DFT results

A sheet of PbBi2Po4 (R-3m) (1 layer) was studied in SCAN+rVV10 (remark: doubtful: it includes the strain energy of another functional's geometry), where its formation energy from the elements equals -0.01 eV/atom.
Within AM05, a Sn dopant on a Ga site in RuCoGaGe (F-43m) (1 in 8) is found to have a D(E) averaged from about 0.4 eV below to about 0.4 eV above EF of 0.544 states/eV per atom.
Within DFT-r2SCAN, In15RuSb16 (I-43m) is found to have an a of 13.03 Å.
Within DFT-r2SCAN, Sr2Rh5Zn5 (Pmmm) is found to have a D(E) averaged from about 0.4 eV below to about 0.4 eV above EF of 0.561 states/eV per atom.
the (010) TlCdSb surface (Pnma) (4.9 Å film) was studied in DFT-PBEsol, where its ionization potential (IP) equals 3.99 eV.
Within AM05, an I dopant on a Te site (next to 2 Cd and 2 Mg) in ordered Mg0.75Cd0.25Te (P-4m2) (1 in 16) (remark: doubtful: it includes the strain energy of another functional's geometry) is found to have a ΔE_sub of 1.16 eV.
TaW2Mo2 (R-3m) was studied in PBEsol+DMFT, where its largest long-lived d-shell local moment in the paramagnetic state equals 0.074 Bohr magnetons, its highest instantaneous on-site magnetic moment of the d electrons equals 1.735 Bohr magnetons and its quasiparticle mass enhancement equals 1.035.
Within r2SCAN+D3(BJ)-ATM, Mg2Y3In (P4/mmm) is found to have a D(E) averaged from about 0.2 eV below to about 0.2 eV above EF of 0.880 states/eV per atom.
Within DFT-PBEsol, a sheet of ZrOTe (P4/nmm) (2 layers) is found to have a conduction-band effective mass of 1.00 m₀.
Experimentally, ZnAg (Pm-3m) has a formation enthalpy of -13 kJ/mol, or -0.068 eV/atom. ZnAg (Fd-3m) was studied in DFT-HSE06, where its formation energy from the elements equals -0.04 eV/atom.
A sheet of SnTiNb2S8 was studied in DFT-r2SCAN, where its a equals 3.474 Å, its b lattice parameter equals 12.19 Å and its thickness d from the bottommost to the topmost atom equals 3.095 Å.
Within PBEsol+DMFT, a neutral Ni vacancy (next to 4 Fe and 8 Ni) in MnFeNi6 (P4/mmm) (32-atom cell) is found to have a largest long-lived d-shell local moment in the paramagnetic state of 3.428 Bohr magnetons and a highest instantaneous on-site magnetic moment of the d electrons of 3.610 Bohr magnetons.